Calculated properties

Calculations on LaPdSb2 (P4/nmm) (on the lattice of LaAgSb2) with PBEsol yield a mean nearest-neighbor separation of 2.941 angstrom and a ⟨dNN⟩ (Pd site, 8-fold coordination) of 2.890 angstrom.

Calculations on SnSi4Ge5 (R3m) (+1.6% uniaxial strain along [0001]) with PBEsol yield a lattice parameter a of 3.978 angstrom, a lattice parameter c of 49.88 angstrom, a ρ of 4.331 g/cm^3, a mean nearest-neighbor separation of 2.432 angstrom, a minimum first-shell distance around Sn of 2.551 angstrom and a longest Sn bond length in the first coordination shell of 2.663 angstrom.

Calculations on Co₃NiSi₈ (No. 166) ((101̄0) plane strained biaxially by -1%) with PBE yield a mean density of states in a window of roughly ±0.4 eV centred on EF of 0.272 states/eV per atom, an energy relative to the unstrained structure of 2.381 meV per atom and an average in-plane stress (σxx + σyy)/2 (tensile > 0) of -2.951 GPa.

With optB88-vdW, we obtain for SbTaCl₈ (No. 65) a directional harmonic mean hole mass ⟨1/mh*⟩⁻¹ of 1.116 m₀.

With PBEsol, we obtain for PbCdSSe (No. 186) (uniaxial strain ε = -0.75% along [0001]) a calculated smallest valence-to-conduction band gap at the same k-point of 1.109 eV.

Calculations on Ru₂Pt (No. 71) with SevenNet-l3i5 (machine-learned potential) yield a V/N of 14.5 Å3/atom.

Calculations on CuNiAl3 (P3m1) with PBE yield a mean density of states in a window of roughly ±0.2 eV centred on EF of 0.203 states/eV per atom, an intraband plasma frequency ωp (isotropic average) of 5.633 eV, a free-carrier plasma energy in the ab plane of 5.946 eV, a bare c-axis plasma frequency ωp,c of 4.950 eV, a product of resistivity and electron mean free path, averaged over directions of 14.57 10⁻¹⁶ Ω m² and an in-plane ρλ product of 13.21 10⁻¹⁶ Ω m².

Calculations on Au4InBi (R3) (-1.5% uniaxial strain along [0001]) with LDA yield a V/N of 19.8 Å3/atom.

Calculations on InAlO₃ (No. 167) with r2SCAN (remark: doubtful: it includes the strain energy of another functional's geometry) yield a formation enthalpy of -2.53 eV atom⁻¹.

Calculations on K₂PbSiTe₄ (No. 12) ((001) plane strained biaxially by -1.5%) with PBE yield a lattice parameter a of 16.58 angstrom, a b lattice parameter of 4.152 angstrom, a lattice parameter c of 7.995 angstrom, a ρ of 5.090 g/cm^3, a mean nearest-neighbor separation of 3.026 angstrom and a minimum first-shell distance around Te of 2.784 angstrom.

Calculations on SnSi3CGe3 (Cm) (+1.5% biaxial strain in the (010) plane) with PBEsol yield a V/N of 19.8 Å3/atom.

With PBEsol, we obtain for Sc6FeSb2 (P-62m) a V/N of 21.1 Å3/atom. Measurements on it find a volume of 21.81 Å³/atom (diffraction).

With r2SCAN, we obtain for simple cubic tin (initial structure: R3̄m) a ρ of 6.888 g/cm^3, a mean nearest-neighbor separation of 3.059 angstrom, a lattice parameter a of 3.059 angstrom and a shortest Sn–X distance (X any atom) of 3.059 angstrom. Measurements on Sn (A5, I41/amd) find a density of 7.3 g/cm³ (298 K).

With SevenNet-l3i5 (machine-learned potential), we obtain for Pb₃F₅Cl (No. 36) (at 4.5 GPa) a V/N of 17.3 Å3/atom.

With PBE+D3, we obtain for ordered Sr₃Si₀.₅Ge₀.₅O (No. 51) (Pmma configuration, 33% heteroatomic pairs) (remark: doubtful: it includes the strain energy of another functional's geometry) an energy relative to the ordered Imm2 structure of 0.559 meV per atom.

Calculations on CdZn5S6 (P3m1) (at 0.5 GPa) with PBEsol yield a V/N of 19.9 Å3/atom.